r²SCAN+U gives brannerite-type MgV2O6 (C2/m) a shear modulus of 40 GPa and a modulus of elasticity of 98 GPa. r²SCAN predicts that rhombohedral Dy2O3 (R-3m, no. 166) has a volume of 13.7 Å3/atom. Measurements on Dy2O3 (Ia-3) find a volume of 15.01 Å³/atom (diffraction). r²SCAN predicts that a (001)-oriented orthorhombic La6Rh5 surface (Amm2, no. 38) has a surface formation energy of 0.70 J m⁻². HSE06, as a correction to r²SCAN+rVV10 gives a (0001)-oriented rhombohedral Na2NbI6 surface (R-3, no. 148) a HSE06-calculated ionization energy (IE) of 6.27 eV and an EA (HSE06, most stable surface) of 5.18 eV.